Computed values

Rb3AsCl7 (P4/mbm, #127) / r²SCAN+rVV10 / occupation n_4p per Rb atom: 6.0 / Rb 4p-band center vs. VBM (occupied states): -9.47 eV / occupation n_4s per As atom: 1.7 / As 4s-band center vs. VBM (occupied states): -10.85 eV / occupation n_4p per As atom: 2.3 / occupation n_3p per Cl atom: 5.5
V2TiSi6 (C222, #21) / r2SCAN / colour parameter L*: 76 / a*: 2 / b* value: 5 / C*_ab: 5
CuYLa2 (P4mm, #99) / r2SCAN / d(log moment)/d(log volume): 0.88 / bulk modulus B: 39.1 GPa
PaCs3S8 (I-42m, #121) / r²SCAN+rVV10 / Pa-site V_zz: -27.8 ×10²¹ V/m² / (V_xx − V_yy)/V_zz at the Pa site: 0.00
YLaC3 (I2_13, #199) / r2SCAN / imaginary part of the dielectric constant due to interband transitions at 3 eV: 4.6 / imaginary part of the dielectric constant due to interband transitions at 5 eV: 6.4
Na2CeSb2S6 (C2/m) / r²SCAN+rVV10 / magnitude of the Sb quadrupole coupling constant: 53.5 MHz / highest nuclear quadrupole resonance frequency of antimony: 15.9 MHz
ZrRhCuSn (F-43m) / r2SCAN / occupation n_4d per Zr atom: 3.2 / normalized first moment of the occupied Zr 4d projected density of states about E_F: -2.61 eV / occupation n_4d per Rh atom: 8.4 / normalized first moment of the occupied Rh 4d projected density of states about E_F: -2.75 eV / occupation n_3d per Cu atom: 9.7 / normalized first moment of the occupied Cu 3d projected density of states about E_F: -3.34 eV
C22H14Br2N2 (Pnc2, #30) / r²SCAN+rVV10 / N-site V_zz: -9.94 ×10²¹ V/m² / (V_xx − V_yy)/V_zz at the N site: 0.36 / magnitude of the N quadrupole coupling constant: 4.91 MHz / highest nuclear quadrupole resonance frequency of nitrogen: 4.13 MHz / Br-site V_zz: 76.2 ×10²¹ V/m² / (V_xx − V_yy)/V_zz at the Br site: 0.12
Pd2TbGe (Pnma, #62) / r2SCAN / plasma frequency: 2.32 eV / rms electron group velocity at E_F: 3.41 ×10⁵ m/s / λ × ρ_0: 33.5 ×10⁻¹⁶ Ω m² / ω_p,min: 1.87 eV / largest principal plasma frequency: 2.70 eV / ρ_0λ along the best axis: 25.2 ×10⁻¹⁶ Ω m²
Ra2AcIrO6 (R-3) / HSE06 / calculated smallest valence-to-conduction band separation at the same k-point: 1.33 eV
LaNiAl (C2/m) / r2SCAN / mean atomic volume: 20.9 Å3/atom
ZnBa2N (Pnma, #62) / r²SCAN+rVV10 / N_5d(E_F) of Ba in states/(eV·Ba atom): 0.60 / N_3d(E_F) of Zn in states/(eV·Zn atom): 0.008 / N_2p(E_F) of N in states/(eV·N atom): 0.17
Zr3RhS6 (R-3, #148) / r2SCAN / Rh-site V_zz: 2.01 ×10²¹ V/m² / (V_xx − V_yy)/V_zz at the Rh site: 0.00 / S-site V_zz: 5.71 ×10²¹ V/m² / (V_xx − V_yy)/V_zz at the S site: 0.40 / magnitude of the S quadrupole coupling constant: 9.57 MHz / highest nuclear quadrupole resonance frequency of sulfur: 4.91 MHz
RuNi4Co (C2/m, #12) / r2SCAN / (ρλ)_max (worst transport axis): 14.4 ×10⁻¹⁶ Ω m² / transport spin polarization P_t: 34 %
PdBaP2 (Amm2, #38) / r²SCAN+rVV10 / intensity reflection coefficient at 450 nm: 30 % / intensity reflection coefficient at 550 nm: 35 % / intensity reflection coefficient at 633 nm: 30 % / intensity reflection coefficient at 650 nm: 28 %
FeCrVGe (F-43m, #216) / r2SCAN / imaginary part of the dielectric constant due to interband transitions at 3 eV: 34 / imaginary part of the dielectric constant due to interband transitions at 5 eV: 11
Hf2ZnSrN4 (Cmcm, #63) / r²SCAN shifted to the HSE06 gap / calculated E_onset − E_g: 0.52 eV / photon energy hν at the 10 per micron onset of direct absorption: 3.10 eV / absorption coefficient at 589 nm from direct transitions: 1.1 per μm / η_max of an ideal 0.5 μm thick solar cell (direct transitions only): 15.8 %
ZnAgHf4 (P4/mmm, #123) / r2SCAN / DOS(E_F): 0.51 per eV per atom
Zr2YB6 (P6/mmm, #191) / r2SCAN / bulk modulus B_0: 215 GPa
MnZnO3 (C2/m, #12) / r²SCAN+U shifted to the HSE06 gap / zero-frequency electronic refractive index: 2.41 / ε_∞: 5.79 / n at 589 nm: 2.55 / optical birefringence (λ → ∞): 0.079 / 589 nm birefringence: 0.114 / Abbe value: 13
Hg2AsF6 (C2/m) / r²SCAN+rVV10 / colour parameter L*: 67 / a*: 0.00 / b* value: 1 / C*_ab: 1
ZnSnF4 (P-1) / r2SCAN / electron effective mass: 0.69 m₀
SrSiN2 (Pna2_1, #33) / r2SCAN / r2SCAN-calculated gap in the absence of spin-orbit effects: 3.56 eV [experimental value: SrSiN2 (P21/c): band gap 4.2 eV (powder, diffuse reflectance)]
NbTe4 (P4/ncc) / r²SCAN+rVV10 / occupation n_4d per Nb atom: 4.3 / normalized first moment of the occupied Nb 4d projected density of states about E_F: -2.76 eV / occupation n_5s per Te atom: 1.9 / normalized first moment of the occupied Te 5s projected density of states about E_F: -11.58 eV / occupation n_5p per Te atom: 4.1 / normalized first moment of the occupied Te 5p projected density of states about E_F: -3.29 eV
orthorhombic dicalcium silicide / r²SCAN shifted to the HSE06 gap / zero-frequency electronic refractive index: 3.56 / ε_∞: 12.7 / n at 589 nm: 4.56 / optical birefringence (λ → ∞): 0.101 / 589 nm birefringence: 1.086 / photon energy hν at the 1 per micron onset of direct absorption: 1.11 eV [experimental value: Ca2Si (Pnma): refractive index 3.53 (film, transmission and reflection spectra)]
Ga3CuSc2 (P3m1, #156) / r2SCAN (remark: metallic, and in good metals electrons carry most of the heat) / κ_el at room temperature from the Wiedemann–Franz relation: 34 W/m·K / K/G: 1.35 / longitudinal speed of sound: 5.66 km/s / v_t: 3.45 km/s / mean acoustic wave velocity: 3.81 km/s / Debye temperature T_D: 440 K / κ_min: 1.1 W/m·K
NbGaCa2O6 (C2/m, #12) / r2SCAN / Ca-site V_zz: -2.50 ×10²¹ V/m² / (V_xx − V_yy)/V_zz at the Ca site: 0.44 / magnitude of the Ca quadrupole coupling constant: 2.46 MHz / highest nuclear quadrupole resonance frequency of calcium: 0.518 MHz / Ga-site V_zz: 0.99 ×10²¹ V/m² / (V_xx − V_yy)/V_zz at the Ga site: 0.92
FeZr6As2 (P-62m, #189) / r2SCAN / magnetic moment per atom: 0.00 μ_B/atom
C16H14Cl2O3 (P2_1, #4) / r²SCAN+rVV10 / electron effective mass: 8.20 m₀
In4IrRuLa2 (Amm2, #38) / r2SCAN / real part ε_1 of the complex permittivity for 633 nm light: 6.9 / ε_2 at 633 nm: 19
HfTi2NiPd3As4 (Pm) / r2SCAN / mean Bader charge on hafnium atoms: 1.79 e / mean Bader charge on titanium atoms: 1.45 e / mean Bader charge on nickel atoms: -0.13 e / mean Bader charge on palladium atoms: -0.44 e / mean Bader charge on arsenic atoms: -0.81 e
CoMnCrSi (F-43m, #216) / r2SCAN / saturation magnetization: 0.50 T / spin polarization at the Fermi level: 100 %